Simulation summary

Experiment gives GeSe (orthorhombic (GeS-type, Pnma)) an ionisation energy of 5.47 eV (photoemission). A two-dimensional crystal of α-germanium selenide (2L) was studied in PW91, where its ionization energy equals 4.61 eV.

The (0 1 0) face of Ge2STe (Cm) (12.1 Å thin film) was studied in DFT-HSE06, where its ionization energy equals 5.31 eV.

The (0 1 0) face of Te2GeO6 (P21/c) (6.9 Å thin film) was studied in DFT-PBEsol, where its ionization energy equals 6.66 eV.

Within DFT (LDA), a two-dimensional crystal of AgGaBr4 (C2/m) (2L) is found to have an ionization energy of 6.22 eV.

A two-dimensional crystal of InNbP2Br2 (Pm) (2L) was studied in DFT (LDA) (remark: doubtful), where its ionization energy equals 6.01 eV.

A two-dimensional crystal of Sc2Te3 (scandium(III) telluride) (R-3m) (2L) was studied in PBE+D2, where its ionization energy equals 5.12 eV.

Measurements on the (110) surface of CdTe (F-43m) find an ionisation energy of 5.78 eV ((110) face). Within vdW-DF-C09, the (1 1 0) face of CdTe (cadmium telluride) (4.7 Å thin film) is found to have an ionization energy of 5.30 eV.

Within DFT-HSE06, the (11-20) face of Pb3S2Se (P-3m1) (8.4 Å thin film) is found to have an ionization energy of 4.99 eV.

Within HSE06@PBE, a two-dimensional crystal of alpha-platinum dioxide (P-3m1) (3L) is found to have an ionization energy of 8.09 eV.

The (1 1 0) face of rutile germanium dioxide (15.9 Å thin film) was studied in DFT-PBE, where its ionization energy equals 7.78 eV.

A (11-20)-oriented slab of MgSnCTe (~8 Å thick, indexed on the ordered crystal's axes, outermost Te replaced by Se) was studied in DFT-HSE06, where its ionization energy equals 4.84 eV.

In experiments on InSb (F-43m), the ionisation energy is 4.8 eV (photoemission threshold). Within DFT (LDA), the (11-20) face of wurtzite indium antimonide (9.2 Å thin film) is found to have an ionization energy of 4.93 eV.

The (1 0 0) face of Ga2AlSb3 (Imm2) (6.5 Å thin film) was studied in optB88-vdW, where its ionization energy equals 4.73 eV.

Within DFT-PBE, the (0 1 0) face of Al4As3Sb (Cm) (6.2 Å thin film) is found to have an ionization energy of 5.21 eV.

A (110)-oriented slab of InAs (indium arsenide) (thickness ≈ 9 Å) was studied in PBE+D3(BJ), where its ionization energy equals 4.89 eV.

Within HSEsol, the (11-20) surface of Al2CTe (R3m) (9.1 Å film) is found to have an ionization energy of 4.86 eV.